Computed values

We ran PBEsol on Nb2Ti2GeSi (P4mm) and found that its volume is 15.7 Å³/atom.
We ran r2SCAN on Ti₃TaSi₄ (Pm, No. 6) and found that its formation energy is -0.73 eV/atom.
We ran revTPSS on Ru₅Ge (P3̄m1, No. 164) (remark: doubtful: it includes the strain energy of another functional's geometry) and found that its formation energy is 0.20 eV/atom.
When InCu₂Co (P4/mmm, No. 123) is calculated with PBEsol, the elastic constant C33 is 221.6 GPa, the elastic constant C44 is 86.30 GPa, the Drude plasma energy (mean over directions) is 3.823 eV, the Drude plasma energy (in the basal plane) is 4.233 eV, the Drude plasma energy (along c) is 2.829 eV and the resistivity times mean free path, ρλ (mean over directions) is 15.71 10⁻¹⁶ Ω m².
When Sn₂In₇ (P3̄1m, No. 162) (biaxial ε_∥ = +0.8%, (112̄0) plane) is calculated with PET-OMat-S (machine-learned potential), the volume is 27.8 Å³/atom.
We ran MACE-MPA-0 (machine-learned potential) on Cu₂V (Immm, No. 71) and found that its volume is 12.5 Å³/atom.
When CoFeCrGe (F4̄3m, No. 216) is calculated with r2SCAN (remark: doubtful: the cells may be in different spin or electronic states, so their differences needn't come from the stated change), the density is 8.142 g/cm³, the mean distance to the nearest neighbour is 2.512 Å, the lattice constant a is 5.802 Å and the mean distance from the Ge site to its 8 nearest neighbours is 2.512 Å. When it is measured, a = 5.77 Å (295 K, X-ray diffraction).
We ran BEEF-vdW on Cu₃LaGe (Cm, No. 8) and found that its density of states within about 0.2 eV of the Fermi level is 0.607 states/eV per atom.
We ran r2SCAN on Ir₃Mo (P6₃/mmc, No. 194) (biaxial ε_∥ = -1.2%, (112̄0) plane) and found that its strain normal to the (11-20) plane is 0.859 %.
When AgZnSO4F (C2/c) is calculated with CAM-B3LYP, the lowest optical phonon at the zone centre (negative if imaginary) is 23.94 cm⁻¹.
When ordered CdSe₀.₅Te₀.₅ (R3̄m, No. 166) is calculated with r2SCAN (remark: without LO-TO splitting), the highest zone-center phonon frequency is 155 cm-1.
When Ba4P2O (Cmce) (+1% biaxial strain in the (001) plane, other dimensions held) is calculated with r2SCAN (remark: without LO-TO splitting), the highest zone-center phonon frequency is 376 cm-1.
We ran LDA on TlCdRbCl₆ (P312, No. 149) (at the lattice parameters of CsCdTlCl₆) and found that its lowest optical phonon at the zone centre (negative if imaginary) is 41.99 cm⁻¹.
When TiAg₂Li₂S₄ (C222, No. 21) is calculated with PBEsol, the hole mass (harmonic mean over directions) is 0.711 m_e.
When Cs₂Sr₂PBi (P4mm, No. 99) (biaxial ε_∥ = +3%, (100) plane) is calculated with PBEsol, the lowest optical phonon at the zone centre (negative if imaginary) is 17.96 cm⁻¹.
We ran PET-MAD-S 1.6 (machine-learned potential) on Cs₃Fr₂HBr₄ (Cm, No. 8) (remark: doubtful: the cell and its end members may not have kept one structure) and found that its energy of mixing from Fr5HBr4 and Cs5HBr4 in the I4/m structure is -8.913 meV/atom.